Simulation summary

HISS run on Zr2N2S (P-3m1) finished: calculated band gap = 1.86 eV [experimental value: Zr2N2S (P63/mmc): optical gap 2.9 eV (film, nanostructure, 99 nm, ellipsometry)]
PBEsol+DMFT run on Cu2 Ti1 (P6_3/mmc) finished: calculated band gap = 0.00 eV
HSEsol run on Ge1 Hf1 O6 Zn2 (R3) finished: calculated band gap = 4.52 eV
DFT-LDA run on (110)-oriented Ga2 N1 P1 surface (Pmc2_1), t_film = 15.2 Å finished: calculated band gap = 0.91 eV
HISS run on (110)-oriented ordered NaCl0.8Br0.2 surface (C2/m), t_film = 3.8 Å finished: calculated band gap = 5.89 eV
HSE06 hybrid DFT run on Au4 Nb1 (I4/m) finished: calculated band gap = 0.00 eV
HSE06 hybrid DFT run on PdPb2, (100) film, about 14 Å thick, with Ge for the outermost Pb finished: calculated band gap = 0.00 eV
HSE06 hybrid DFT run on (10-11)-oriented Ir4 Rh1 surface (R-3m), t_film = 7.0 Å finished: calculated band gap = 0.00 eV
HSE06 hybrid DFT run on Ag2 Ca1 Ga1 (Pnma) finished: calculated band gap = 0.00 eV
HISS+SOC run on (0001)-oriented Al4 Co1 Ir2 surface (R-3m), t_film = 6.6 Å finished: calculated band gap = 0.00 eV
HSE06 hybrid DFT run on (110)-oriented Ag1 Au5 Zn4 surface (P4/mmm), t_film = 8.6 Å finished: calculated band gap = 0.00 eV
r2SCAN meta-GGA run on Sr2NiO3Cl (P4/nmm), (100) surface, 9.5 Å film finished: calculated band gap = 0.00 eV